Computed values

Experiment gives CuZn (Pm-3m) a volume of 12.77 Å³/atom (diffraction). r²SCAN predicts that β′-CuZn has a volume per atom of 12 Å3/atom.
optB88-vdW gives ZrBr3 in No. 193 (+2.4% (11-20) biaxial strain) a volume per atom of 32 Å3/atom.
MACE-MPA-0 (machine-learned potential) predicts that ScGaO3 in No. 194 ([0001] axis strained uniaxially by +1%) has a volume per atom of 11 Å3/atom.
GGA-PBE predicts that La5ScO9 in No. 156 has a volume per atom of 16 Å3/atom.
SevenNet-0 (machine-learned potential) predicts that Na2TaNbO6 in No. 25 (under 3 GPa) has a volume per atom of 13 Å3/atom.
In experiments on TiCrP (P-62m) at ambient pressure, the volume is 12.96 Å³/atom (diffraction). PET-MAD-S 1.6 (machine-learned potential) predicts that TiCrP in No. 189 (under 20 GPa) has a volume per atom of 12 Å3/atom.
GGA-PBE gives Sr3Co4Si4 in No. 217 a volume per atom of 18 Å3/atom.
Measurements on ZnS (P63mc) find a volume of 19.71 Å³/atom (8-layer polytype, diffraction). Stillinger-Weber (force field) predicts that 8H-ZnS has a volume per atom of 20 Å3/atom.
Experiment gives unstrained GaAs (F-43m) a volume of 22.59 Å³/atom (diffraction). Tersoff (force field) gives SC16 GaAs (+3% (111) biaxial strain) a volume per atom of 21 Å3/atom.
GGA-PBE gives Si11C in No. 6 (-1% (001) biaxial strain) a volume per atom of 18 Å3/atom.
r²SCAN predicts that In4Ga2P3As3 in No. 8 has a volume per atom of 25 Å3/atom.
PET-MAD-S 1.6 (machine-learned potential) gives HfZrSi2O8 in No. 119 ([100] axis strained uniaxially by -1.2%) a volume per atom of 11 Å3/atom.
SevenNet-0 (machine-learned potential) predicts that RuCo3Si8 in No. 166 (-1.2% (0001) biaxial strain) has a volume per atom of 13 Å3/atom.
CHGNet 0.3.0 (machine-learned potential) gives La2ScAlO6 in No. 123 (under 8 GPa) a volume per atom of 12 Å3/atom.
GGA-PBE predicts that CaRuO2Se in P4/mmm (at 10 GPa) has a volume per atom of 15 Å3/atom.
EAM (force field) predicts that B2 CoAl in Pm-3m (+1.5% uniaxial strain along [111]) has a volume per atom of 11 Å3/atom.